W2ReS5Se (space group Cm) by rev-vdW-DF2 → volume 18.2 Å³ per atom
(001)-oriented cementite-type Cr3C surface, 11.2 Å film by HSE06 → work function 4.55 eV
(010)-oriented Ca2Ir2InSn3 surface (space group Cm), 4.3 Å film by r2SCAN → surface energy 1.01 J/m²
Ga2Al2P3As (space group P3m1), (11-20) surface, 9.7 Å film by HSE06 → surface energy 0.77 J/m²
Ba2GeTe2F2 (space group P-4m2) by HSE06 → theoretical widest gap near the Fermi level 1.082 eV, theoretical gap between filled and empty levels 1.082 eV
CoFeNiO4 (space group Imma), neutral O vacancy (next to 2 Co, 1 Fe and 1 Ni), 28-atom cell by HSE06 → theoretical widest gap near the Fermi level 1.462 eV, theoretical gap between filled and empty levels 1.462 eV, net spin moment of the cell 28 μB, largest spin moment on one atom 3.979 μB
RbKTl2Cl4 (space group P2/m), Cl_i⁰ defect, 32-atom cell by AM05 → net spin moment of the cell 1 μB, largest spin moment on one atom 0.429 μB
(11-20)-oriented Ga4AlAs4Sb surface (space group R3m), 6.1 Å film by r2SCAN → ionization potential 5.24 eV
Y2ZnIn, (110)-oriented film, about 8 Å thick, with Al for the outermost In by PBEsol → mean distance to the nearest neighbour 3.059 Å, height between the outermost atoms 5.121 Å, distance from a replaced site to the nearest atom of the rest of the film 3.111 Å
InAl2N2As (space group Cm), P_N defect (site 1 of 4), 1 in 12 by optB88-vdW (remark: doubtful: it includes the strain energy of another functional's geometry) → substitution energy 1.01 eV
CaCu2Ga3 (space group P6/mmm), V_Ca⁰ defect, 36-atom cell, from the pure elements by r2SCAN → defect formation energy 3.05 eV
dichlorobis(hydrazine)manganese(II) (space group C2/m) by SCAN+rVV10 → largest spin moment on one atom 4.529 μB
La2Ta2O5Se2 (space group I4/mmm), (101) surface, 12.0 Å film by HSE06 → theoretical band gap 0.00 eV
Y3NiGa3Sn2 (space group P31m), V_Sn⁰ defect, 27-atom cell by r2SCAN → density of states within about 0.4 eV of the Fermi level 0.464 states/eV per atom
LaGa2Al4 (space group Cmmm) by TM → density of states within about 0.2 eV of the Fermi level 0.550 states/eV per atom
MgLa2Y (space group I-4m2) by LDA+SOC → density of states within about 0.2 eV of the Fermi level 1.555 states/eV per atom, mean Fermi velocity 2.490 10⁵ m/s
SrBi2S4 (space group Cmcm), As substituting for S (next to 4 Bi), 4.17% As by HSE06 → theoretical widest gap near the Fermi level 0.890 eV, theoretical gap between filled and empty levels 0.890 eV, net spin moment of the cell 1 μB, largest spin moment on one atom 0.600 μB
MoW4Al (space group C2/m) by SevenNet-0 (machine-learned potential) → volume 15.9 Å³ per atom
FeRhPdZn (space group F-43m), neutral Zn vacancy, 32-atom cell, from the pure elements by PBEsol → defect formation energy 2.03 eV
chalcopyrite copper aluminium ditelluride by HSE06 → theoretical widest gap near the Fermi level 2.252 eV, theoretical gap between filled and empty levels 2.252 eV [observed: band gap 2.06 eV]
TiNiAs (space group Pnma) by r2SCAN → energy of formation -0.84 eV per atom
Cs2IrPdO6 (space group P-3m1), H_i⁰ defect, 30-atom cell by HSE06 (remark: not the ground state) → theoretical gap between filled and empty levels 1.201 eV, net spin moment of the cell 8 μB, largest spin moment on one atom 1.352 μB
SrIrSi (space group P213) by r²SCAN+D3(BJ)-ATM → density of states within about 0.4 eV of the Fermi level 0.556 states/eV per atom
Cr2NbMoN4 (space group P3m1) by PBEsol+DMFT → largest lasting moment of a d shell in the paramagnet 0.741 μB, largest instantaneous moment of a d shell 2.050 μB